According to r2SCAN, Ba<sub>2</sub>LaIrO<sub>6</sub> (#12) (ε<sub>biax</sub> = -0.5% in the (001) plane) has an a of 10.43 Å, a lattice parameter b of 6.006 Å, a unit cell dimension c of 6.128 Å, a crystallographic density D<sub>x</sub> of 7.412 g cm⁻³, an average nearest-neighbor distance of 2.176 Å and a distance from oxygen to the closest atom in its first coordination shell of 1.972 Å.
At the TPSS level, Ge<sub>2</sub>HfSiO<sub>8</sub> (#47) shows an average electron effective mass of 0.36 m_0.
At the rVV10 level, C7H5P (Pc) shows a calculated band-gap energy of 2.59 eV.
According to r2SCAN, cubic SrSnO3 (Pm-3m) (+3% biaxial strain in the (111) plane) has an average volume per atom of 14.0 Å3/atom. In the lab, unstrained SrSnO3 (Pnma) shows a volume of 13.07 Å³/atom (diffraction).
According to r2SCAN, SrAg2GeS2Se2 (P1) (remark: doubtful: the result may have an error that comes from the set-up or the analysis) has a maximum distance from S to its first-shell neighbors of 2.794 Å.
At the r2SCAN+rVV10 level, V<sub>2</sub>Sn<sub>3</sub>S<sub>2</sub>Se<sub>8</sub> (#156) shows a crystallographic density D<sub>x</sub> of 5.426 g cm⁻³, an average nearest-neighbor distance of 2.599 Å, an a of 3.681 Å, a unit cell dimension c of 30.10 Å and a V-site bond length averaged over the 6 nearest neighbours of 2.530 Å.
At the r2SCAN level, Cr8Pt (I4/mmm) (remark: doubtful: the reference from which the result counts may be unsound) shows an E<sub>f</sub> of 0.28 eV atom⁻¹.
According to PBEsol, C4S6 (P21/c) (remark: doubtful) has an average electron effective mass of 1.60 m_0.